DFT results

Rn in P63/mmc / HSE06+D3 / bulk modulus 2 GPa
Cu6 S5 Se1 in R3m / PET-OMAD-S (machine-learned potential) / lowest optical phonon at the zone centre (negative if imaginary) 30.43 cm⁻¹
Co-Zn-Pb compound Co3Zn2Pb in P-3m1 / PBEsol / density of states within about 0.2 eV of the Fermi level 0.514 states/eV per atom
C4 N8 Si1 Sn1 in P-43m / r2SCAN / volume 24.2 Å³/atom
platinum nickel germanide Pt2Ni9Ge in I4/mmm, ordered, space group I4/mmm, 56% unlike pairs / r2SCAN / net magnetic moment 0.52 μB/atom
Hf1 S1 Te7 Zr3 in P3m1, P = 4.5 GPa / HSE06+D3(BJ) / density of states within about 0.4 eV of the Fermi level 0.214 states/eV per atom
Cl3 H4 N1 Sn1 in R3 / rev-vdW-DF2 / shear modulus (Hill average) 5.12 GPa / Young's modulus (Hill average) 13.87 GPa / elastic constant C11 26.55 GPa / elastic constant C12 19.64 GPa / elastic constant C13 11.66 GPa
Cu2 O4 Si1 Zn1 in C2/m / GAM / calculated smallest direct gap 1.525 eV
Ti-W-Ru compound Ti5WRu4 in P4/mmm, P = 8 GPa / MACE-MPA-0 (machine-learned potential) / volume 14.4 Å³/atom
C2 Ga1 O1 Ti4 in P-6m2 / HSE06 / volume 11.6 Å³/atom
chalcopyrite CdGeAs2 in I-42d / HSE06 (remark: doubtful: it includes the strain energy of another functional's geometry) / formation energy -0.16 eV/atom; vs experiment: formation enthalpy -64.8 kJ/mol, or -0.168 eV/atom
Mg-Ir-Pt-Al compound Mg4IrPtAl2 in P-6m2, P = 2 GPa / LDA / density of states within about 0.2 eV of the Fermi level 0.439 states/eV per atom
Pt in R-3m, +1% biaxial strain in the (0001) plane / HSE06 / volume 15.3 Å³/atom; vs experiment: unstrained Pt (Fm-3m): volume 15.09 Å³/atom (diffraction)
strontium magnesium silver arsenide Sr3Mg2Ag2As4 in P-3m1 / r2SCAN / volume 25.1 Å³/atom
H2 S1 Sr2 in P-3m1, +6.75% shear deformation between [1-100] and [0001] / HSE06+BSE / binding energy of the lowest direct exciton 0.673 eV / energy of the lowest bright exciton 3.254 eV / onset of strong absorption (10 per μm) 3.195 eV / reflectance at 589 nm 15.10 % / refractive index at 589 nm 2.271
cadmium zinc tin oxide CdZn3SnO6 in R3m, +6.75% shear deformation between [1-100] and [0001] / PBEsol / calculated band gap 0.00 eV
Cr-Pt-Zn compound CrPt4Zn in P4/mmm / LDA (remark: not the ground state) / density of states within about 0.2 eV of the Fermi level 0.738 states/eV per atom / spin polarisation near the Fermi level 2.82 % / largest spin moment on one atom 0.119 μB
barium cobalt oxide BaCoO2 in Cmme, -1.5% (010) biaxial strain / PBEsol / longest distance from Ba to its first shell of neighbours 3.254 Å / strain normal to the (010) plane 1.024 %
Nb-Ni-Bi compound Nb6NiBi2 in P-62m, using the Mn6NiBi2 cell parameters / r2SCAN+rVV10 / density of states within about 0.2 eV of the Fermi level 0.774 states/eV per atom
C16H8Br2P2O2 in P21/c / r2SCAN+rVV10 (remark: doubtful: the cells may differ in a second way, such as a distortion that only some of them made, so their differences needn't come from the stated change) / formation energy -0.06 eV/atom
barium iridium platinum oxide Ba2IrPtO6 in Fm-3m / LDA+U / density of states within about 0.2 eV of the Fermi level 1.109 states/eV per atom
Au1 Cu2 Ge1 Te4 in I-42m / PET-MAD-S 1.6 (machine-learned potential) / volume 27.5 Å³/atom
ramsdellite TiO2, +2% (100) biaxial strain / HSE06 / calculated band gap 4.06 eV; vs experiment: unstrained TiO2 (phase not stated): band gap 3.0 eV (298 K)
zircon-type ScPO4 in I41/amd, +2.4% uniaxial strain along [100] / PBEsol (remark: doubtful) / mean electron effective mass 4.21 m_e
CuAl2PSe2 in I-4m2, on the lattice of CuAl2PTe2 / HSE06 / mean distance to the nearest neighbour 2.510 Å / mean distance from the Se site to its 4 nearest neighbours 2.561 Å
B2 C1 La1 in R-3m / PBEsol / bulk modulus 148 GPa
cesium copper fluoride CsCuF6 in R-3, +0.5% (10-10) biaxial strain / HSE06 / calculated band gap 2.89 eV
Cs1 Li1 Se1 Te1 in P3m1 / MS1 / volume 38.3 Å³/atom
tungsten arsenide W5As4 in I4/m / TASK / calculated band gap 0.00 eV
Ti-Cu-Fe-Al compound TiCuFeAl in F-43m / AM05+SOC / density of states within about 0.2 eV of the Fermi level 0.792 states/eV per atom
magnesium copper zinc oxide MgCuZn4O6 in P3 / SevenNet-l3i5 (machine-learned potential) / elastic constant C44 27.58 GPa / Poisson's ratio (Hill average) 0.388 / longitudinal speed of sound in a polycrystal 5.585 km/s / transverse speed of sound in a polycrystal 2.388 km/s / elastic Debye temperature 347.9 K
Al4 Ca1 Pd2 Si2 Sr1 in C2, -2.4% (100) biaxial strain / HSE06 (remark: doubtful) / energy relative to the unstrained cell 11.45 meV/atom